DFT results

NaBTiO4 (space group I-4); PET-OMat-S (machine-learned potential); C44: 29.04 GPa; Poisson's ratio (Voigt–Reuss–Hill average): 0.263; speed of sound (longitudinal, polycrystalline): 6.367 km s⁻¹; polycrystalline shear wave velocity: 3.610 km s⁻¹; θD from elastic constants: 507.4 K
Ag3SO4F (space group P-43m); HSE06; computed minimum direct band gap: 3.778 eV
Zn4Mg3S5Se2 (space group #160); PBEsol; static k value: 8
ordered MgS0.25Se0.75 (space group #221), -1.6% [110] uniaxial strain; r2SCAN; wavenumber of the lowest-lying optical phonon at the Brillouin zone centre (negative if imaginary): 73.92 cm⁻¹
AgZrTi (space group #107); optPBE-vdW; atomic volume: 19 A^3/atom
beta1-AlCu3, +2% [001] uniaxial strain; EAM (force field) (remark: without LO-TO splitting); highest optical phonon frequency at Γ: 268 cm⁻¹
ordered Sn0.125Si0.875 (space group #156), -1.6% [1-100] uniaxial strain; WC; computed energy band gap: 0.0 eV
B2NP (space group Pmn21); PBEsol; atomic volume: 9 A^3/atom
Sn3Si2 (space group Imm2); PBEsol; atomic volume: 28 A^3/atom
RuIrCaGe2 (space group #119), constrained to the CaCoRuGe2 lattice; PBEsol; wavenumber of the lowest-lying optical phonon at the Brillouin zone centre (negative if imaginary): 116.8 cm⁻¹
Be3ZnSe4 (space group P-43m), +1.5% biaxial strain in the (110) plane; mTASK; computed energy band gap: 4.3 eV
α-oxygen, pressurized to 4.5 GPa; rev-vdW-DF2; magnetic moment per atom: 1.0 μB/atom
ordered In0.25Ga0.75N (space group #38), (001) in-plane biaxial strain of -2%; PET-OMAD-S (machine-learned potential); strain-induced change in total energy: 6.897 meV/atom; average in-plane stress (σxx + σyy)/2 (tensile > 0): -4.530 GPa
AlAu (space group #221); LDA (remark: without LO-TO splitting); highest optical phonon frequency at Γ: 161 cm⁻¹
Hf2Ge (space group I4/mcm), +4.5% uniaxial strain along [100], other dimensions held; r2SCAN; electron-phonon coupling strength λ: 0.349; conduction-electron mean free path at 300 K: 8.878 nm
α-lithia; MS-PBEl; atomic volume: 8 A^3/atom [experimental value: volume 8.26 Å³/atom (diffraction)]